Computed values

| crystal | symmetry | method | compression modulus [GPa] | experiment |
|---|---|---|---|---|
| FeB-type TiSi | Pnma | DFT-r2SCAN | 155 | - |
| Li3CoSn2O8 | P-1, triclinic | DFT-r2SCAN | 90 | - |
| SrGeF6 | R-3, rhombohedral | DFT-r2SCAN | 53 | - |
| BiVO4 | I41/acd | DFT-PBEsol | 82 | BiVO4 (C2/c): bulk modulus 150 GPa |
| Nb5C4 | I4/m, tetragonal | DFT-r2SCAN | 253 | - |
| CsZr4O3N3 | P2_1/m, monoclinic | DFT-r2SCAN | 90 | - |
| In2SeS2 | Cc, monoclinic | r2SCAN+rVV10 | 27 | - |
| CsIr2B2 | Fddd, orthorhombic | r2SCAN+rVV10 | 142 | - |
| CuVMo2N4 | P-6m2, hexagonal | DFT-r2SCAN | 298 | - |
| Ti4N5 | I4/m, tetragonal | DFT-r2SCAN | 237 | - |
| BiAlSn6O16 | P2, monoclinic | DFT-r2SCAN | 195 | - |
| Al4GeSe3 | P-3m1 | DFT-r2SCAN | 23 | - |
| AuO2 | Pnma, orthorhombic | r2SCAN+rVV10 | 111 | - |
| Ca20PbHgSn6As6Se18 | P31m, trigonal | r2SCAN+rVV10 | 40 | - |
| Ni2B | Fddd, orthorhombic | DFT-r2SCAN | 278 | Ni2B (I4/mcm): bulk modulus 236.8 GPa (powder, high-pressure X-ray diffraction) |
| SrB5C2N3 | Cmcm, orthorhombic | DFT-r2SCAN | 119 | - |